DFT results

| compound | space group | method | result | lab value |
|---|---|---|---|---|
| ordered In₀.₅Al₀.₅F₂ | #5 | PBE | calculated band gap E_g 4.22 eV | - |
| Cu3AsSe4 | I-42m | r2SCAN+rVV10 | atomic volume 21.1 Å³/atom | - |
| kyawthuite (BiSbO₄) | - | r2SCAN+rVV10 | static dielectric constant ε_0 20.5 | static permittivity = 19.3 (powder, microwave dielectric measurement) |
| Li₂CdZnP₂ | #156 | r2SCAN+rVV10 | net spin moment 0.00 μB/atom | - |
| Lu₃PbB | #221 | r2SCAN | K_0 74 GPa | - |
| Ac₂NiMnO₆ | #148 | PBE+U | ρ_calc 8.77 g/cm3 | - |
| Ti₄Ga₃ | #191 | r2SCAN | net spin moment 0.00 μB/atom | - |
| Eu₂Pt | #205 | PBE | net spin moment 4.68 μB/atom | - |